Computed values

GGA-PBE run on iron oxide (Fe2O3) [R-3c], (0001) surface plane, 8.9 Å thick layer finished: work function Φ = 3.75 eV [expt.: work function = 4.5 eV (α, single crystal, (0001) face, ion-bombarded surface)]
AM05 run on ZrPI [P3m1], two-dimensional crystal, layer count 4 (remark: doubtful) finished: work function Φ = 6.23 eV
GGA-PBE run on L10 AuAg [P4/mmm], (101) surface, 12.0 Å film finished: work function Φ = 4.77 eV
LDA run on Fe [Fm-3m], (111) surface plane, 7.9 Å thick layer (remark: doubtful) finished: work function Φ = 5.09 eV [expt.: Fe (Im-3m): work function = 4.81 eV ((111) face)]